Computed values

When Fe₆CoPt₂Ni (P4mm, #99) (at 2.5 GPa) is calculated with TM, the density of states within about 0.2 eV of the Fermi level is 0.702 states/eV per atom, the spin polarisation near the Fermi level is -51.77 % and the largest spin moment on one atom is 3.034 μB.

We ran GGA-PBEsol on Nb₃CrN₃ (Immm, #71) and found that its net moment is 0.07 μB/atom.

When Co₅PdPt₂ (R3m, #160) is calculated with SevenNet-l3i5 (machine-learned potential), the shear modulus (Hill average) is 55.91 GPa, the Young's modulus (Hill average) is 150.5 GPa, the elastic constant C11 is 345.4 GPa, the elastic constant C12 is 188.4 GPa, the elastic constant C13 is 89.11 GPa and the elastic constant C33 is 177.0 GPa.

When Sc4P2SbAsO16 (Immm) (+2.4% uniaxial strain along [010]) is calculated with CAM-B3LYP, the calculated smallest direct gap is 6.030 eV and the median energy of the optical transitions is 14.33 eV.

When As2Se3 (C2/m) (-1% uniaxial strain along [010]) is calculated with r2SCAN+D3(BJ), the energy relative to the unstrained cell is 0.727 meV/atom and the uniaxial stress, positive in tension is -0.964 GPa.

We ran BEEF-vdW on ordered Hf₀.₅Ti₀.₅Te₂ (C2/m, #12) and found that its density of states within about 0.2 eV of the Fermi level is 0.377 states/eV per atom.

When C6Al2Cl10N2S4 (P-1) (at 0.5 GPa) is calculated with r2SCAN+D3(BJ), the volume is 21.1 Å³/atom. When C6Al2Cl10N2S4 (P-1) at ambient pressure is measured, the volume is 22.63 Å³/atom (293 K, diffraction).

When NiAgCu₆ (Pmm2, #25) (+2% equibiaxial strain in (010), other strain components zero) is calculated with r²SCAN, the mean distance to the nearest neighbour is 2.528 Å, the shortest distance from Ni to its first shell of neighbours is 2.486 Å and the longest distance from Ni to its first shell of neighbours is 2.666 Å.